G0W0@r²SCAN gives K<sub>3</sub>B<sub>6</sub>O<sub>10</sub>Br (R3m, #160) (structure from r2SCAN relaxation) a theoretical energy band gap of 8.6 eV.

r²SCANh gives perovskite samarium orthochromite (remark: 4f levels left out) a theoretical energy band gap of 3.9 eV.

In experiments on Ag2WO4 (Fd-3m), the band gap is 3.21 eV (powder, diffuse reflectance). HSEsol predicts that gamma-Ag2WO4 (Fd-3m) has a theoretical energy band gap of 3.2 eV.

RPBE predicts that K<sub>6</sub>Yb<sub>3</sub>P<sub>5</sub>S<sub>20</sub> (C2/c, #15) has a theoretical energy band gap of 0.0 eV.

As measured, AlH3 (R-3c) has an optical gap of 3.72 eV (powder, UV-vis diffuse reflectance absorption edge). PBE0 predicts that AlH3 (R-3c) has a theoretical energy band gap of 4.3 eV.

In the lab, CuI (F-43m) shows a band gap of 3.1 eV (zincblende). an optimally tuned hybrid with spin-orbit coupling gives marshite (copper monoiodide) (at the r2SCAN+rVV10 geometry) a theoretical energy band gap of 3.0 eV.

Experimentally, Ba2InSbSe5 (Cmc21) has a band gap of 1.92 eV (powder). PBE0 predicts that Ba2InSbSe5 (Cmc21) (on the r2SCAN+rVV10 structure) has a theoretical energy band gap of 2.1 eV.

r²SCAN with its own U and V gives ilmenite FeTiO3 (R-3) (on the r2SCAN+U structure) a theoretical energy band gap of 4.6 eV.

Experiment gives CoP2 (P21/c) a band gap of 0.34 eV (powder, temperature dependence of resistivity). r²SCAN0 predicts that cobalt diphosphide (P2<sub>1</sub>/c, #14) has a theoretical energy band gap of 1.2 eV.

When PbTe (Fm-3m) is measured, the band gap is 0.31 eV (direct). OFR2 gives altaite (lead monotelluride) a theoretical energy band gap of 0.9 eV.

In the lab, OsSi (P213) shows a band gap of 0.34 eV (cubic). mTASK gives FeSi-type osmium monosilicide (structure from r2SCAN relaxation) a theoretical energy band gap of 0.7 eV.

DD-RSH-CAM with spin-orbit coupling predicts that ZnB₁₂O₁₄(OH)₁₀ (P2₁/c, no. 14) (using the r2SCAN-rVV10 relaxed structure) has a theoretical energy band gap of 11.1 eV.

TASK predicts that thallium chromium selenide (TlCr<sub>5</sub>Se<sub>8</sub>) (C2/m, #12) (structure from r2SCAN relaxation) has a theoretical energy band gap of 0.2 eV.

As measured, OsS2 (Pa-3) has an optical gap of 2.0 eV (pyrite, polycrystal). DD-RSH-CAM gives pyrite-type osmium(IV) sulfide (Pa-3, #205) (structure from r2SCAN relaxation) (remark: without spin–orbit coupling, which may invert its bands) a theoretical energy band gap of 0.7 eV.

Measurements on SnCl2 (Pnma) find a band gap of 3.9 eV. DFT (PBEsol) predicts that cotunnite-type tin dichloride has a theoretical energy band gap of 3.0 eV.

In the lab, GaF3 (R-3c) shows a band gap of 9.8 eV. evGW0 gives GaF3 (R-3c) (on the r2SCAN structure) a theoretical energy band gap of 10.8 eV.